First-principles data

compound; symmetry; case; lab value; theory; remark; result
VO2; I4/m; -; VO2 (P21/c): formation enthalpy -713.8 kJ/mol (298 K, Kubaschewski thermochemical tables); LDA; doubtful: it includes the strain energy of another functional's geometry; formation energy per atom -2.7 eV per atom
LuAgSn; P31m; gallium incorporated on the tin sublattice (next to 3 Ag and 6 Lu), 1/9 substitution; -; PBEsol; -; substitution energy E_sub 0.2 eV
B20 cobalt monosilicide; -; silver incorporated on the silicon sublattice, 12.5% Ag-doped; -; HSE06; -; theoretical E_LUMO − E_HOMO 0.000 eV
HfPt2S3Se3; P3m1; tellurium incorporated on the selenium sublattice (site 2 of 3), 1/12 substitution; -; r2SCAN+D3(BJ); -; substitution energy E_sub 1.0 eV
CaMgYZn; F-43m; copper incorporated on the zinc sublattice, 1/8 substitution; -; r2SCAN+SOC; -; substitution energy E_sub 0.7 eV
Hf3Ti3Si4; Amm2; -; -; MS2; -; density of states within about 0.4 eV of the Fermi energy 0.693 states/eV per atom
Ti5MnRh6; P2/m; neutral titanium vacancy defect (next to 8 Rh and 4 Ti), 24 atoms per supercell, pure elements as reference; -; PBEsol; -; ΔEf 2.3 eV
WMoS4; Pc; -; -; HSE06+D3; doubtful; average electron effective mass 0.62 m₀
NbRu2Al; Fm-3m; titanium incorporated on the aluminum sublattice, 1/8 substitution; -; rMS-RPBEl; -; density of states within about 0.4 eV of the Fermi energy 0.203 states/eV per atom
LaPd7; Fm-3m; -; -; r2SCAN+SOC; -; density of states within about 0.4 eV of the Fermi energy 1.006 states/eV per atom
Np2SO; P4/mmm; -; -; HSE06; -; "density of states within about 0.4 eV of the Fermi energy 0.386 states/eV per atom; spin polarization ratio near the Fermi energy 12.12 %; maximum local spin moment 3.537 μB"
GaAlAsSb; Pmc21; (010) slab, 7.2 Å thick; -; HSE06; -; theoretical Eg^dir 1.069 eV
BaHfP2O8; C2/m; arsenic incorporated on the oxygen sublattice (site 3 of 3), 1/32 substitution; -; PBEsol; -; "theoretical widest band gap in the vicinity of the Fermi level 2.385 eV; theoretical E_LUMO − E_HOMO 0.819 eV"
MgZn3Te4; P3m1; (11-20) surface, 8.7 Å film; -; r2SCAN+rVV10; doubtful: it includes the strain energy of another functional's geometry; E_surf 0.4 J m-2
BSe; Fmm2; sheet, 1 layer; -; HSE06+D3; -; "theoretical Eg^dir 4.293 eV; direction-averaged hole mass mh (harmonic mean) 0.210 m₀"
Zn2Ga2Al3; C2/m; (100) slab, 11.4 Å thick; -; r2SCAN+SOC; -; E_surf 0.8 J m-2
CoTe2; C2/m; -; -; HSE06; -; density of states within about 0.2 eV of the Fermi energy 0.239 states/eV per atom
Na2Li2SrP2; R-3m; (11-20) slab, 11.1 Å thick; -; HSE06; -; E_surf 0.7 J m-2
HfIrRh2; P4/mmm; neutral hafnium vacancy defect, 32 atoms per supercell, pure elements as reference; -; PBEsol; -; ΔEf 6.2 eV
Co3Pd2; P63/mmc; indium incorporated on the palladium sublattice, 25% In-doped; -; r2SCAN; -; "lattice parameter along the a axis 2.701 Å; average nearest-neighbor distance at the 12-coordinate dopant site 2.753 Å; relative variation of the volume per atom 5.091 %"
AlVO4; F-43m; Pb substituting for Al, 1 in 8; -; PBEsol; -; "net magnetic moment of the simulation cell (spin only) 1 μB; maximum local spin moment 0.141 μB"
Fe5Sb4; I4/m; -; -; PBEsol; without LO-TO splitting; ω_max(Γ) 273 cm^-1
W2SSe3; Imm2; neutral lithium at an interstitial site, 24 atoms per supercell, pure elements as reference; -; rev-vdW-DF2; doubtful: it includes the strain energy of another functional's geometry; ΔEf -0.2 eV
TlCrVI6; P312; -; -; MACE-MPA-0 (machine-learned potential); -; cell volume per atom 40 Å3/atom